First-principles data

1. MgLaPdSi2 [I-4m2], (100) surface, 12.5 Å film: optB88-vdW calculated band gap 0.00 eV
2. Ag5Al [P-62m]: r2SCAN-L calculated band gap 0.00 eV
3. Rb2CuAuIBr5 [Fmm2]: HSE06 calculated band gap 1.31 eV
4. Au3AgSn2 (100) [Cmcm], 12.0 Å film: HSE06 calculated band gap 0.00 eV
5. RbVO3 (010) [Pbcm], 11.3 Å film: BLYP calculated band gap 2.90 eV [experiment: bulk RbVO3 (Pbcm): band gap 3.1 eV (powder, 295 K, diffuse reflectance)]
6. SrCa5O6 (010) [C2/m], 15.4 Å film: HSE06 calculated band gap 3.32 eV
7. CuInSn (100) [P4/nmm], 4.5 Å film: N12 calculated band gap 0.00 eV
8. Ti2WAl [Fm-3m], (110) surface, 8.9 Å film: HSE06 calculated band gap 0.00 eV
9. Nb4InTe4Se4 (001) [F-43m], 5.5 Å film: HSE06 calculated band gap 0.00 eV
10. SrAgAl2Si [Imm2], (010) surface, 6.6 Å film: HSE06 calculated band gap 0.00 eV
11. SbSe2 [P-3m1]: HISS calculated band gap 0.00 eV
12. FeCo2Pt [P4mm], (110) surface, 5.6 Å film: HSE06 calculated band gap 0.00 eV
13. Sc8Si4TeSe3 [R-3m]: PBEsol calculated band gap 0.00 eV
14. Ag2CdSiS3Se [Cm]: r2SCAN+rVV10 calculated band gap 1.23 eV
15. Mn3Fe2Co2 (11-20) [R3m], 3.6 Å film: HSE06 calculated band gap 0.00 eV
16. Sc2Pt3Sn (10-10) [P-3m1], 4.0 Å film: HSE06 calculated band gap 0.00 eV